Ga3AlP3Sb [Pmm2, #25]
functional: LDA
ρ_calc: 4.339 g cm⁻³
average nearest-neighbor distance ⟨d_NN⟩: 2.387 angstrom
lattice constant a: 3.934 angstrom
lattice parameter b: 3.937 angstrom
c lattice constant: 11.14 angstrom
P-site bond length averaged over the 4 nearest neighbours: 2.365 angstrom

WMoS2Se2 [P3m1], -2.4% biaxial strain in the (0001) plane
functional: GFN1-xTB (tight binding)
remark: doubtful: it relaxed to a cell whose proportions differ from the given one's by over 8%
mean atomic volume: 17.4 Å^3/atom

RuWO5 [I4mm, #107], under 1.5 GPa pressure
functional: PBEsol
ΔV/V_0: -1.332 %

Hf2N2O [C2/c, #15], under biaxial strain of -2% in the (001) plane
functional: HSE06
calculated VBM–CBM gap: 3.24 eV

Ru5Ir [R32, #155], ε_[11-20] = -2%, uniaxial
functional: r2SCAN
electronic density of states near the Fermi level (within about 0.2 eV): 0.808 states/eV per atom
strain-induced change in total energy: 9.531 meV atom⁻¹
σ (uniaxial, tension positive): -11.12 GPa

Ca2WTeO8 [I-4, #82]
functional: r2SCAN
remark: doubtful
m_h* (harmonic average over directions): 2.945 m_e

Ti2TaWCo8 [P3m1, #156]
functional: PBE
magnetic moment per atom: 0.35 Bohr magnetons per atom

Mn2Zn2Ta2O9 [P-3c1, #165]
functional: PBE+U
lattice constant a: 5.299 angstrom
c lattice constant: 14.59 angstrom

antifluorite Mg2Ge [Fm-3m, #225]
functional: r2SCAN+rVV10
m_h* (harmonic average over directions): 0.201 m_e
measured: hole mass = 0.31 m_e

K4AgAuBi2 [C2/m], -0.5% biaxial strain in the (100) plane
functional: PBEsol
m_h* (harmonic average over directions): 1.177 m_e
strain-induced change in total energy: 0.161 meV atom⁻¹
mean in-plane normal stress in the tension-positive convention: -0.128 GPa

8H-SiC [P63mc, #186], under biaxial strain of -0.8% in the (10-10) plane
functional: PET-OMAD-S (machine-learned potential)
strain-induced change in total energy: 2.236 meV atom⁻¹
mean in-plane normal stress in the tension-positive convention: -4.328 GPa

SnSrRu2O6 [Imm2, #44]
functional: SevenNet-0 (machine-learned potential)
mean atomic volume: 12.6 Å^3/atom

Zr3Si3N8 [R3, #146]
functional: MACE-MPA-0 (machine-learned potential)
remark: without LO-TO splitting
ω_max(Γ): 696 1/cm

NiAs-type AlAs [P63/mmc, #194], under 4 GPa pressure
functional: SCAN
D(E_F): 0.158 states/eV per atom

CuNbO3 [R-3c], -1.2% uniaxial strain along [1-100]
functional: PET-OMat-S (machine-learned potential)
mean atomic volume: 11.4 Å^3/atom
measured: unstrained CuNbO3 (C2/m): volume = 13.54 Å³/atom (diffraction)

SnGeSi [Imm2], +1% uniaxial strain along [100]
functional: r2SCAN
lattice constant a: 4.173 angstrom
lattice parameter b: 4.163 angstrom
c lattice constant: 17.74 angstrom
ρ_calc: 4.729 g cm⁻³
average nearest-neighbor distance ⟨d_NN⟩: 2.506 angstrom
minimum first-shell coordination distance d_min of Ge: 2.468 angstrom